{"compound": "pyrochlore calcium pyroantimonate", "method": "HSE06", "calculated energy gap [eV]": 1.44, "measured": "Ca2Sb2O7 (Imma): band gap = 4.02 eV"}
{"compound": "ZnAlAsS", "space_group": "R3m", "method": "HSEsol", "calculated energy gap [eV]": 2.17}
{"compound": "Ba3Cr2S6", "space_group": "R-3c", "method": "HSE06", "calculated energy gap [eV]": 2.11}
{"compound": "AgGa3As2Se2", "space_group": "P-4m2", "method": "G0W0 with spin-orbit coupling", "calculated energy gap [eV]": 0.90}
{"compound": "manganese gallate", "space_group": "Imma", "method": "HSE06", "calculated energy gap [eV]": 1.33}
{"compound": "CaAuO2", "space_group": "C2/m", "method": "an optimally tuned hybrid with spin-orbit coupling", "calculated energy gap [eV]": 2.69}
{"compound": "orthorhombic ZnSb", "space_group": "Pbca", "method": "HSE06", "calculated energy gap [eV]": 0.62, "measured": "band gap = 0.5 eV"}
{"compound": "Mg2HfO4", "space_group": "C2/m", "method": "DD-RSH-CAM with spin-orbit coupling", "calculated energy gap [eV]": 7.42}